Task: estimate the DFT-r2SCAN result for Mg3Y3Hg3TlIn2 in No. 44.
Answer: cell volume per atom 23.7 A^3/atom

Task: estimate the CHGNet 0.3.0 (machine-learned potential) result for Gd2Sn2O7 in No. 12.
Answer: cell volume per atom 17.0 A^3/atom

Q: What does DFT-PBEsol give for Lu2RhCuGe4 in No. 38?
A: The cell volume per atom is 17.8 A^3/atom.

Task: estimate the DFT-HSE06 result for In3AuAl3Ge2 in No. 189.
Answer: cell volume per atom 20.1 A^3/atom

Q: What does MS2 give for PdTe in No. 186 (remark: doubtful: it relaxed to a cell whose proportions differ from the given one's by over 8%)?
A: The cell volume per atom is 24.6 A^3/atom.
When PdTe (P63/mmc) is measured, the volume is 21.17 Å³/atom (diffraction).

Task: estimate the PBEsol+D3(BJ) result for CaClI in No. 12.
Answer: cell volume per atom 31.1 A^3/atom

Task: estimate the DFT-r2SCAN result for NbAu4 in No. 139.
Answer: cell volume per atom 17.5 A^3/atom

Q: What does rev-vdW-DF2 give for Sn2TaTe6 in No. 12?
A: The cell volume per atom is 30.7 A^3/atom.

Q: What does r2SCAN+rVV10 give for V2MoS2Se4 in P3m1?
A: The cell volume per atom is 20.3 A^3/atom.

Task: estimate the HSE06+D3(BJ) result for C4H2N10O7 in Pc (at 1.5 GPa) (remark: doubtful: the cell isn't fully relaxed).
Answer: cell volume per atom 10.2 A^3/atom
Experimentally, C4H2N10O7 (Pc) at ambient pressure has a volume of 10.80 Å³/atom (173 K, diffraction).

Task: estimate the PET-OMat-S (machine-learned potential) result for BaEuCu2Se2F2 in No. 99.
Answer: cell volume per atom 19.5 A^3/atom

Q: What does r2SCAN+D3(BJ) give for C4H20Cl6Ir2O6 in No. 2 (+3% uniaxial strain along [100])?
A: The cell volume per atom is 11.1 A^3/atom.

Q: What does DFT (LDA) give for B3AlAs4 in No. 38?
A: The cell volume per atom is 15.5 A^3/atom.

Task: estimate the DFT-HSE06 result for AgCd2AlSe4 in No. 1 (P1 order with 58% unlike pairs).
Answer: cell volume per atom 26.9 A^3/atom

Task: estimate the MACE-MPA-0 (machine-learned potential) result for Ba2Pd3P3 in No. 71.
Answer: cell volume per atom 21.0 A^3/atom

Q: What does DFT-HSE06 give for BeHg3S4 in No. 215?
A: The cell volume per atom is 22.5 A^3/atom.

Task: estimate the DFT-HSE06 result for AgGaSe2 in Ibam (remark: doubtful: it relaxed to a cell whose proportions differ from the given one's by over 8%).
Answer: cell volume per atom 26.3 A^3/atom
In experiments on AgGaSe2 (I-42d), the volume is 24.42 Å³/atom (diffraction).

Q: What does revTPSS give for ScP in No. 194?
A: The cell volume per atom is 19.2 A^3/atom.
Experimentally, ScP (Fm-3m) has a volume of 18.74 Å³/atom (diffraction).

Q: What does MACE-MPA-0 (machine-learned potential) give for PtZn7Ag in No. 42?
A: The cell volume per atom is 14.9 A^3/atom.

Task: estimate the DFT-r2SCAN result for La2Rh4CoAs3 in P-4m2.
Answer: cell volume per atom 18.2 A^3/atom

Q: What does DFT (LDA) give for MgLiCuSiSTe3 in No. 1?
A: The cell volume per atom is 25.0 A^3/atom.

Task: estimate the SevenNet-l3i5 (machine-learned potential) result for TiTa3Nb2Ru6 in No. 99.
Answer: cell volume per atom 16.1 A^3/atom

Task: estimate the DFT-PBEsol result for NaLaZr2O6 in No. 146 (-0.75% uniaxial strain along [1-100]).
Answer: cell volume per atom 13.4 A^3/atom

Q: What does DFT-r2SCAN give for MoCo3Si4 in R3 (+1% biaxial strain in the (0001) plane)?
A: The cell volume per atom is 11.9 A^3/atom.